DFT results

At the PBE0 level, HfZrO4 (space group P-4m2) shows a calculated direct band gap of 6.845 eV.
According to DFT (PBE), a nanosheet of bismuth(III) chloride (BiCl3) has a minimum optical phonon frequency ω_min at the Γ point (imaginary modes negative) of 40.40 1/cm.
According to DFT (r2SCAN), Ge2Si3C3Sn2 (space group R3m) (remark: doubtful: it includes the strain energy of another functional's geometry) has a formation energy of 0.41 eV/atom.
According to DFT (r2SCAN), VCoNa2F7 (space group C2/m) has a largest atomic spin magnetic moment of 2.770 μB.
At the DFT (PBE) level, PbYPS (space group P4/mmm) shows a stiffness matrix element C33 of 154.9 GPa, a stiffness matrix element C44 of 25.57 GPa, a Voigt-Reuss-Hill Poisson ratio ν_VRH of 0.253, a longitudinal sound velocity vl (polycrystalline) of 4.539 km/s, a polycrystalline shear wave velocity of 2.610 km/s and a θD^el of 296.8 K.
At the DFT (r2SCAN) level, ReMo (space group Cmmm) (remark: doubtful: it includes the strain energy of another functional's geometry) shows a formation energy of 0.07 eV/atom.
According to DFT (PBEsol), ZrSiC2 (space group R3m) (+1.2% equibiaxial strain in (0001)) has a volume per atom of 13.4 Å³ per atom.
According to DFT (PBEsol), Zr3HfSe8 (space group C2/m) has a formation energy of -1.09 eV/atom.
According to DFT (PBEsol), wurtzite aluminium nitride has a stiffness matrix element C33 of 353.3 GPa and a stiffness matrix element C44 of 109.4 GPa. Measurements on it find a C33 of 388.5 GPa (single crystal, 300 K) and a C44 of 125 GPa (wurtzite, 298 K).
At the MACE-MPA-0+D3(BJ) (machine-learned potential) level, MnMgTe2 (space group P-4m2) (+2.4% uniaxial deformation along [001], cell otherwise fixed) shows a highest Gamma-point phonon wavenumber of the calculated cell of 248.2 1/cm, a strain energy per atom of 2.650 meV per atom and a tension-positive uniaxial stress of 1.109 GPa.
At the PET-OMat-S+D3(BJ) (machine-learned potential) level, CdZn2O3 (space group Cmc2_1) (+2% equibiaxial strain in (001)) shows a volume per atom of 13.7 Å³ per atom.
According to MACE-MPA-0+D3(BJ) (machine-learned potential), AlGaIn3N5 (space group R3m) has a bulk modulus of 127 GPa.
According to GW (G₀W₀@PBE), cubic strontium titanium trioxide has a calculated band gap of 3.30 eV. As measured, it has a band gap of 3.2 eV (cubic perovskite).
At the DFT (PBEsol) level, AlGa2N3 (space group P6_3mc) (+1.12% shear, axes [0001] and [11-20]) shows a mean nearest-neighbour (NN) spacing of 1.917 Å, a shortest Al nearest-neighbour distance of 1.897 Å and a maximum first-shell bond length around aluminum of 1.914 Å.
According to DFT (PBE), CsLiCrO4 (space group F-43m) has a density of 3.051 g/cm3, a mean nearest-neighbour (NN) spacing of 1.944 Å, a lattice parameter a of 8.228 Å and an average of the 4 shortest interatomic distances from the Cr site of 1.652 Å.
According to GFN1-xTB (tight binding), wurtzite indium monophosphide (space group P6_3mc) has a volume per atom of 26.7 Å³ per atom. When InP (F-43m) is measured, the volume is 25.27 Å³/atom (diffraction).
At the GFN1-xTB (tight binding) level, Mo2W2S3Se5 (space group P3m1) (+1.5% equibiaxial strain in (0001)) shows a volume per atom of 18.9 Å³ per atom.
According to DFT (PBE), Si7C3 (space group R3m) (-0.75% equibiaxial strain in (0001)) has a DOS near EF (about ±0.2 eV) of 0.221 states/eV per atom and a half-trace of the in-plane stress tensor (compression negative) of -1.376 GPa.
At the DFT (r2SCAN) level, Al2PAs (space group R3m) (-3% [0001] uniaxial strain) shows a calculated direct band gap of 2.440 eV.
At the hybrid DFT (HSE06) level, lithium metaniobate (LiNbO3) (space group R3m) shows a calculated band gap of 4.20 eV. Measurements on LiNbO3 (R3c) find an optical gap of 3.78 eV (single crystal, indirect, non-reduced crystal, optical absorption).
At the PET-OMat-S (machine-learned potential) level, MoSi2-type Au2Al (space group I4/mmm) shows a volume per atom of 16.7 Å³ per atom.
According to DFT (PBEsol), a nanosheet of tungsten(IV) selenide (WSe2) (uniaxially strained in-plane by +1.5%, normal to a shortest lattice vector) has a WF of 4.96 eV.
At the DFT (PBEsol) level, Ga2NP (space group P3m1) shows a volume per atom of 15.5 Å³ per atom.
At the B3LYP level, Ca3GeO (space group Imma) shows a calculated band gap of 1.05 eV. In the lab, it shows an optical gap of 0.8 eV (from a Tauc plot for a direct gap, at room temperature, by diffuse reflectance, on a pressed powder).
At the DFT-LDA level, MgZnCl4 (space group C2/m) (-1.6% biaxial strain in the (100) plane) shows a calculated direct band gap of 4.364 eV.
At the PET-MAD-S 1.6 (machine-learned potential) level, WMoCaSrO8 (space group I-4) (+2% equibiaxial strain in (001)) shows a strain energy per atom of 5.074 meV per atom and a half-trace of the in-plane stress tensor (compression negative) of 2.828 GPa.
According to DFT (PBE), NaInO (space group P4/mmm) (+2.25% equibiaxial strain in (110)) has a calculated band gap of 0.00 eV.
According to DFT (PBE), InBC (space group P6_3/mmc) has a formation energy of 0.44 eV/atom.
According to DFT (PBE), SnZrBa2O6 (space group P4/mmm) has a stiffness matrix element C33 of 274.6 GPa and a stiffness matrix element C44 of 86.08 GPa.
At the CHGNet 0.3.0 (machine-learned potential) level, GaInO3 (space group R32) (-2.25% equibiaxial strain in (10-10)) shows a strain energy per atom of 7.323 meV per atom and a half-trace of the in-plane stress tensor (compression negative) of -4.628 GPa.
According to DFT (r2SCAN), TaNbMoP3 (space group Amm2) (+1% uniaxial strain along [100]) has a lattice parameter a of 6.596 Å, a cell length b of 3.281 Å, a c lattice constant of 17.10 Å, a density of 8.303 g/cm3, a mean nearest-neighbour (NN) spacing of 2.497 Å and a shortest Nb nearest-neighbour distance of 2.526 Å.
At the DFT-LDA level, SnSi3Ge4 (space group Cm) shows a DOS near EF (about ±0.2 eV) of 0.039 states/eV per atom.